| Formula | Space group | System | Functional | Result | experiment |
|---|---|---|---|---|---|
| Si2H7NS | Cc | - | LDA | theoretical lowest direct band-gap energy E_dir 2.804 eV | - |
| monoclinic ZrO2 | - | sheared by +4.5% between the [100] and [010] axes | HSE06 | theoretical lowest direct band-gap energy E_dir 5.348 eV; energy relative to the unstrained structure 9.739 meV atom⁻¹; tangential stress 5.869 GPa | unstrained ZrO2 (monoclinic, P21/c): smallest direct gap 5.3 eV (electron energy loss spectroscopy) |
| MgPbSnTe3 | P3m1 | -1.5% strain applied along the [0001] axis | HSE06 | theoretical lowest direct band-gap energy E_dir 0.876 eV; energy relative to the unstrained structure 1.050 meV atom⁻¹; stress along the uniaxial loading direction (positive for tension) -0.710 GPa | - |
| C6H8N2S2 | P21/c | P = 4.5 GPa | rVV10 | theoretical lowest direct band-gap energy E_dir 1.381 eV | - |
| chalcopyrite ZnSiP2 | I-42d | biaxially strained by -0.8% in the (110) plane | GW (G₀W₀@r2SCAN) | theoretical lowest direct band-gap energy E_dir 1.974 eV | unstrained ZnSiP2 (I-42d): smallest direct gap 2.96 eV (298 K) |
| C4Cl6 | C2/m | P = 6 GPa | rVV10 | theoretical lowest direct band-gap energy E_dir 3.188 eV | - |
| Ba2ZnS3 | Pnma | biaxially strained by -0.8% in the (001) plane | GW (G₀W₀@r2SCAN) | theoretical lowest direct band-gap energy E_dir 3.268 eV | unstrained Ba2ZnS3 (Pnma): band gap 3.18 eV (powder, optical absorption spectrum) |
| CaPbP2O8 | C2/c | in the CaGeP2O8 lattice | HSE06 | theoretical lowest direct band-gap energy E_dir 4.067 eV; median optical transition energy 11.83 eV | - |
| HfClI3 | P63mc | - | HSE06+D3 | theoretical lowest direct band-gap energy E_dir 4.134 eV | - |
| SrCr2O5 | P21/m | - | HSEsol | theoretical lowest direct band-gap energy E_dir 2.257 eV; maximum local spin moment 1.656 μB | - |
| C4H6O2 | P21/c | - | HSE06+D3 | theoretical lowest direct band-gap energy E_dir 4.858 eV | - |
| Ga7AlTeSe7 | P3m1 | P = 4 GPa | PBEsol+D3 | theoretical lowest direct band-gap energy E_dir 0.842 eV | - |
| lithium niobate-type ZnGeO3 | - | - | HSE06 | theoretical lowest direct band-gap energy E_dir 3.633 eV; median optical transition energy 11.84 eV | - |
| NaLuAg2Cl6 | R3 | P = 6 GPa | PBEsol | theoretical lowest direct band-gap energy E_dir 2.733 eV | - |
| K4CdAsP | R3m | - | PBEsol | theoretical lowest direct band-gap energy E_dir 0.854 eV | - |
| Mg6TiS8 | Fm-3m | - | HSE06 | theoretical lowest direct band-gap energy E_dir 2.446 eV; median optical transition energy 7.391 eV | - |
| Pb4Cd2O4BrCl3 | P1 | - | HSE06 | theoretical lowest direct band-gap energy E_dir 3.457 eV; hole effective mass (harmonic mean over directions) 1.269 m0 | - |
| SiC | P3m1 | biaxially strained by +2% in the (11-20) plane, cell otherwise fixed | GW (G₀W₀@r2SCAN) | theoretical lowest direct band-gap energy E_dir 3.933 eV | unstrained SiC (3C, F-43m): smallest direct gap 6.0 eV (298 K) |
| Rb2NaBi | P63/mmc | in the K2NaBi lattice | HSE06 | theoretical lowest direct band-gap energy E_dir 0.512 eV; modulus of rigidity (Hill average) 9.49 GPa; E_VRH 24.25 GPa; C11 32.43 GPa; C12 11.88 GPa; C13 9.74 GPa | - |
| C6F8O4 | P-1 | P = 3 GPa | HSE06+D3(BJ) | theoretical lowest direct band-gap energy E_dir 4.594 eV | - |
| ordered In0.5Al0.5Se | Cm | - | rMGGAC | theoretical lowest direct band-gap energy E_dir 1.169 eV | - |
| In2Hf2O7 | C2/m | - | PBEsol | theoretical lowest direct band-gap energy E_dir 2.619 eV | - |
| PbCu3InS4 | Ama2 | on the lattice of BaCu3InS4 | PBEsol | theoretical lowest direct band-gap energy E_dir 0.738 eV | - |
| C2F4 | P21/c | at 4 GPa | DD-PBE0 | theoretical lowest direct band-gap energy E_dir 9.702 eV | - |